Calculated properties

When the (11-20) face of trigonal AlBP2 (space group P3m1) (3.5 Å film) is calculated with DFT (PBEsol), the valence band maximum below the vacuum level is 5.58 eV.
When the (0001) face of α-quartz O2Si (5.5 Å film) is calculated with DFT (PBEsol), the valence band maximum below the vacuum level is 8.31 eV. In experiments on O2Si (amorphous), the ionisation energy is 9.4 eV.
When a nanosheet of orthorhombic ordered GeS0.5Se0.5 (space group Pmc2_1) (3 layers) is calculated with r2SCAN meta-GGA (remark: doubtful), the valence band maximum below the vacuum level is 4.72 eV. As measured, GeS0.5Se0.5 (alloy, Pnma) has an ionisation energy of 5.6 eV (XPS).
When the (110) surface of rock-salt ZnO (space group Fm-3m) (9.0 Å film) is calculated with PBEsol+D3(BJ), the valence band maximum below the vacuum level is 4.94 eV. In the lab, ZnO (P63mc) shows an ionisation energy of 7.82 eV (photoemission threshold).
When the (0001) surface of alpha-Al2O3 (space group R-3c) (4.3 Å film) is calculated with HSE06@PBE, the valence band maximum below the vacuum level is 6.90 eV.
We ran DFT (PBE) on the (11-20) face of rhombohedral MgPbSeTe (space group R3m) (8.5 Å film) and found that its valence band maximum below the vacuum level is 5.08 eV.
When the (100) surface of PbSnSe2 (space group P4/nmm) (8.7 Å film) is calculated with DFT (PBE), the valence band maximum below the vacuum level is 4.46 eV.
When the (001) face of cubic OSeZr (space group P2_13) (8.7 Å film) is calculated with DFT (PBEsol), the valence band maximum below the vacuum level is 4.61 eV.
We ran vdW-DF-C09 on a nanosheet of monoclinic MoS2Te2W (space group Cm) (1 layer) (remark: doubtful) and found that its valence band maximum below the vacuum level is 5.83 eV.
We ran PBEsol+D3(BJ) on the (100) face of orthorhombic ordered Sn0.5Si0.5O2 (space group Pmn2_1) (8.9 Å film) and found that its valence band maximum below the vacuum level is 6.42 eV.
When the (010) surface of GeSiO4 (space group Cmmm) (9.2 Å film) is calculated with HSE03, the valence band maximum below the vacuum level is 8.58 eV.
We ran DFT (PBEsol) on a film, in (100) orientation, of MgTe3Zn2 (about 11 Å thick ({110} on the underlying cubic axes), with S for the outermost Te) and found that its valence band maximum below the vacuum level is 5.41 eV.
When a nanosheet of hexagonal I2Pb (space group P6_3mc) (1 layer) is calculated with RPBE+D3, the valence band maximum below the vacuum level is 6.02 eV.
When the (11-20) surface of CsKBr2 (space group R-3m) (7.5 Å film) is calculated with HSE06 hybrid DFT, the valence band maximum below the vacuum level is 5.98 eV.
When the (010) face of β-AlLi5O4 (12.8 Å film) is calculated with r2SCAN meta-GGA, the valence band maximum below the vacuum level is 5.04 eV.
When the (11-20) surface of Al2NP (space group P3m1) (5.2 Å film) is calculated with DFT (PBEsol), the valence band maximum below the vacuum level is 5.39 eV.
We ran DFT (PBEsol) on the (010) face of monoclinic AlInO3 (space group Cc) (12.1 Å film) and found that its valence band maximum below the vacuum level is 6.61 eV.
When the (11-20) face of rhombohedral Cd4MgSe3Te2 (space group R3m) (4.4 Å film) is calculated with DFT (PBEsol), the valence band maximum below the vacuum level is 5.68 eV.
We ran vdW-DF on a nanosheet of monoclinic Cl3Cr (2 layers) and found that its valence band maximum below the vacuum level is 6.90 eV.
When the (110) face of monoclinic Ge5Sn (space group C2/m) (7.9 Å film, hydrogen-capped) is calculated with LAK, the valence band maximum below the vacuum level is 5.03 eV.
When the (001) surface of SnGeO4 (space group P-421m) (12.2 Å film) is calculated with HSE06 hybrid DFT, the valence band maximum below the vacuum level is 7.11 eV.
We ran DFT (PBEsol) on the (100) face of tetragonal ordered HgSe0.8Te0.2 (space group I-4m2) (6.6 Å film) and found that its valence band maximum below the vacuum level is 5.10 eV.
We ran r2SCAN+rVV10 on a Ta-on-Mo substitution (TaMo) in a sheet of MoO3 (25% Ta) (remark: doubtful) and found that its valence band maximum below the vacuum level is 8.75 eV.
When the (11-20) surface of w-BN (space group P63mc) (6.4 Å film) is calculated with DFT (PBE), the valence band maximum below the vacuum level is 6.48 eV.